Calculations on Ti4O [Pm-3m] with LDA+U yield an average volume per atom of 14.6 Å³ per atom.
Calculations on SrPd4Ag [F-43m] with GAM yield an average volume per atom of 20.2 Å³ per atom.
With PET-MAD-S 1.6 (machine-learned potential), we obtain for CsRbTeF6 [P3] an average volume per atom of 18.6 Å³ per atom.
Calculations on ordered Ta0.5Nb0.5Co2Al3 [I4/mmm, No. 139] ((100) in-plane biaxial strain of +0.5%) with BEEF-vdW yield an average volume per atom of 13.4 Å³ per atom.
With LDA, we obtain for pyrite-type MgSe2 an average volume per atom of 21.5 Å³ per atom.
With r2SCAN+D3(BJ), we obtain for ordered AuBr1.5Cl0.5 [Pm, No. 6] (at 8 GPa) an average volume per atom of 21.3 Å³ per atom.
With HSE06+D3, we obtain for H3S2 [P1, No. 1] an average volume per atom of 16.6 Å³ per atom.
In the lab, OV (Fm-3m) shows a volume of 8.57 Å³/atom (diffraction). Calculations on OV [P4/nmm, No. 129] with r2SCAN-L yield an average volume per atom of 9.0 Å³ per atom.
Calculations on CSc3 [R-3c, No. 167] with PBEsol yield an average volume per atom of 18.5 Å³ per atom.
Calculations on HfN2Zn [P3m1, No. 156] with PET-OMat-S (machine-learned potential) yield an average volume per atom of 12.3 Å³ per atom.
With HSE06, we obtain for Cu2Ti [P6/mmm, No. 191] an average volume per atom of 13.2 Å³ per atom.
With PET-OMat-S (machine-learned potential), we obtain for Al3B2Sb5 [Imm2, No. 44] an average volume per atom of 25.0 Å³ per atom.